DFT results

calcium platinum germanide (CaPt₂Ge₂) (space group No. 139) was studied in MACE-MPA-0 (machine-learned potential) (remark: without LO-TO splitting), where its ω_max(Γ) equals 201 cm^-1.
Within GGA-PBEsol, intermetallic Pd₂In₃ (space group No. 164) (-2.4% biaxial strain in (0001), no Poisson relaxation) (remark: doubtful: the k-mesh, or the interpolation on it, may be too coarse; without LO-TO splitting) is found to have an ω_max(Γ) of 201 cm^-1.
zinc titanium oxide (Zn₆TiO₈) (space group No. 225) was studied in PBEsol+U, where its m_h* (harmonic average over directions) equals 0.872 m₀, its VRH shear modulus G equals 63.18 GPa, its VRH-averaged elastic modulus E equals 167.4 GPa, its elastic stiffness coefficient c11 equals 224.0 GPa and its elastic stiffness coefficient c12 equals 126.8 GPa.
Within PBEsol+SOC, intermetallic Pt₂NiGa (space group No. 123) is found to have a DOS near E_F (about ±0.2 eV) of 0.886 states/eV per atom and a largest local spin magnetic moment μ_spin of 0.025 μ_B.
Within HSE, Pt2CuAl (space group I4/mmm) is found to have a calculated band-gap energy of 0.00 eV.
Within PET-OMAD-S (machine-learned potential), Sr2PtPd (space group Fm-3m) is found to have a ΔH_f of -0.57 eV per atom.
Within HSE, C3 Nb1 Si2 (space group No. 44) (remark: without LO-TO splitting) is found to have an ω_max(Γ) of 807 cm^-1.
Experiment gives SnTe (Fm-3m) a band gap of 0.3 eV (0 K). tin telluride (SnTe) (space group No. 62) was studied in r²SCAN, where its calculated band-gap energy equals 0.57 eV.
In experiments on BiNbO4 (P-1), the optical gap is 3.36 eV (at an unstated temperature, by diffuse reflectance, on a polycrystal). Within HSE, bismuth niobium oxide (BiNbO₄) (space group No. 36) (biaxially strained by +2% in the (001) plane) is found to have a calculated smallest valence-to-conduction band gap at the same k-point of 3.819 eV.
intermetallic Hf₄VRu (space group No. 123) was studied in GGA-PBEsol (remark: not the ground state), where its bulk elastic modulus equals 129 GPa.
cobalt aluminum germanide (Co₃Al₂Ge) (space group No. 65) was studied in r²SCAN+rVV10, where its volume equals 11.4 A^3/atom.
Within r²SCAN+D3(BJ), Ca2RuH6 (space group Fm-3m) is found to have a volume of 10.1 A^3/atom.